When C4H10CuN12 in P21/c is calculated with HSE06, the theoretical minimum direct energy gap is 3.58 eV.
As measured, Cu2SrSiS4 (P31) has a smallest direct gap of 3.4 eV (powder, diffuse reflectance). As measured, Cu2SrSiS4 (trigonal) has a band gap of 3.4 eV. We ran HSE06 on orthorhombic Cu₂SrSiS₄ in I222, #23 and found that its theoretical minimum direct energy gap is 1.90 eV and its theoretical band-gap energy (incl. SOC) is 1.89 eV.
We ran r²SCAN+rVV10 on tetragonal KCs₂HTe in P4/mmm, #123 and found that its theoretical minimum direct energy gap is 2.18 eV and its theoretical band-gap energy (incl. SOC) is 1.82 eV.
When Li3InAs2 in Ibam is calculated with r2SCAN, the theoretical minimum direct energy gap is 0.99 eV.
When trigonal HfGaLiCl₆ in P-31c, #163 is calculated with HSE06, the theoretical minimum direct energy gap is 3.81 eV, the theoretical band-gap energy (incl. SOC) is 3.49 eV and the theoretical spin-orbit-corrected direct band-gap energy is 3.75 eV.
We ran r²SCAN+U on sarcopside Fe₃P₂O₈ in P2₁/c, #14 and found that its theoretical minimum direct energy gap is 3.24 eV.
When triclinic CsPH in P1, #1 is calculated with r²SCAN+rVV10, the theoretical minimum direct energy gap is 2.24 eV.
We ran r2SCAN on orthorhombic Sn₂Sr₃Ra in Pmc2₁, #26 and found that its theoretical minimum direct energy gap is 0.44 eV and its theoretical band-gap energy (incl. SOC) is 0.42 eV.
When Cs2TiSeS2 in Cmcm is calculated with HSE06, the theoretical minimum direct energy gap is 2.18 eV and the theoretical band-gap energy (incl. SOC) is 2.18 eV.
We ran HSE06 on rhombohedral PbRb₂Te₃O₁₂ in R-3m, #166 and found that its theoretical minimum direct energy gap is 2.36 eV, its theoretical band-gap energy (incl. SOC) is 2.35 eV and its theoretical spin-orbit-corrected direct band-gap energy is 2.37 eV.
When BaBr2·2H2O in C2/c is calculated with HSE06, the theoretical minimum direct energy gap is 5.72 eV, the theoretical band-gap energy (incl. SOC) is 5.55 eV and the theoretical spin-orbit-corrected direct band-gap energy is 5.55 eV.
We ran HSE06 on CuScTeO6 in P42nm and found that its theoretical minimum direct energy gap is 2.03 eV and its theoretical band-gap energy (incl. SOC) is 1.95 eV.
When Ra4AcIr3O12 in C2/m is calculated with HSE06, the theoretical minimum direct energy gap is 1.34 eV.
Measurements on LaF3 (P-3c1) find a band gap of 10.0 eV (approximate value) and a band gap of 9.7 eV. When orthorhombic LaF₃ in Pmmn, #59 is calculated with HSE06, the theoretical minimum direct energy gap is 8.80 eV and the theoretical band-gap energy (incl. SOC) is 8.79 eV.
Measurements on SnO2 (P42/mnm) find a band gap of 3.5 eV (n-type electrode) and a band gap of 3.6 eV (n-type). When rutile SnO₂ is calculated with GW (G0W0@r²SCAN), the theoretical minimum direct energy gap is 3.31 eV, the quasi-particle pole strength at the valence band top is 0.77, the Z_CBM is 0.84, the theoretical band-gap energy (incl. SOC) is 3.32 eV and the theoretical spin-orbit-corrected direct band-gap energy is 3.32 eV.
We ran HSE06 on monoclinic CdPbOCl₂ in P2₁/c, #14 and found that its theoretical minimum direct energy gap is 4.37 eV, its theoretical band-gap energy (incl. SOC) is 4.20 eV and its theoretical spin-orbit-corrected direct band-gap energy is 4.20 eV.
We ran r2SCAN on orthorhombic NbBiSrBaO₆ in P222, #16 and found that its theoretical minimum direct energy gap is 2.65 eV and its theoretical band-gap energy (incl. SOC) is 2.27 eV.
We ran r²SCAN+rVV10 on Na2Y2HfSe6 in C2/m and found that its theoretical minimum direct energy gap is 2.30 eV and its theoretical band-gap energy (incl. SOC) is 1.68 eV.
We ran r2SCAN on monoclinic RuSc₂LiO₆ in P2₁/c, #14 and found that its theoretical minimum direct energy gap is 1.39 eV.
We ran HSE06 on triclinic TaTe₂Br₆ in P-1, #2 and found that its theoretical minimum direct energy gap is 1.35 eV, its theoretical band-gap energy (incl. SOC) is 1.36 eV and its theoretical spin-orbit-corrected direct band-gap energy is 1.41 eV.
When orthorhombic KRbSe₃ in Cmc2₁, #36 is calculated with HSE06, the theoretical minimum direct energy gap is 1.72 eV and the theoretical band-gap energy (incl. SOC) is 1.60 eV.
When C18H12 in P21/c is calculated with HSE06, the theoretical minimum direct energy gap is 2.35 eV and the theoretical band-gap energy (incl. SOC) is 2.15 eV.
When Tl6PbBr8 in R-3 is calculated with r²SCAN+rVV10, the theoretical minimum direct energy gap is 3.26 eV and the theoretical band-gap energy (incl. SOC) is 2.76 eV.
We ran r²SCAN+rVV10 on monoclinic BiTlBr₄ in C2/c, #15 and found that its theoretical minimum direct energy gap is 3.08 eV and its theoretical band-gap energy (incl. SOC) is 2.15 eV.
When monoclinic KFrF₄ in C2/c, #15 is calculated with HSE06, the theoretical minimum direct energy gap is 4.34 eV and the theoretical band-gap energy (incl. SOC) is 4.20 eV.
We ran HSE06 on SrBi2ZrO6 in R3 and found that its theoretical minimum direct energy gap is 4.28 eV, its theoretical band-gap energy (incl. SOC) is 3.53 eV and its theoretical spin-orbit-corrected direct band-gap energy is 3.55 eV.
When trigonal SnPuNaCl₆ in P-31c, #163 is calculated with HSE06, the theoretical minimum direct energy gap is 3.27 eV.
We ran HSE06 on monoclinic SrBa₅Te₆ in C2/m, #12 and found that its theoretical minimum direct energy gap is 2.73 eV, its theoretical band-gap energy (incl. SOC) is 2.02 eV and its theoretical spin-orbit-corrected direct band-gap energy is 2.47 eV.
When tetragonal BiInCo₂Nb₂ in I-42d, #122 is calculated with HSE06, the theoretical minimum direct energy gap is 1.06 eV, the theoretical band-gap energy (incl. SOC) is 0.96 eV and the theoretical spin-orbit-corrected direct band-gap energy is 0.96 eV.
When hexagonal Am₃AlNiS₇ in P6₃, #173 is calculated with HSE06, the theoretical minimum direct energy gap is 1.44 eV.
When triclinic C₉H₁₂N₄O in P-1, #2 is calculated with HSE06, the theoretical minimum direct energy gap is 4.76 eV and the theoretical band-gap energy (incl. SOC) is 4.73 eV.
When AgInSeS in I212121 is calculated with HSE06, the theoretical minimum direct energy gap is 1.23 eV and the theoretical band-gap energy (incl. SOC) is 1.22 eV.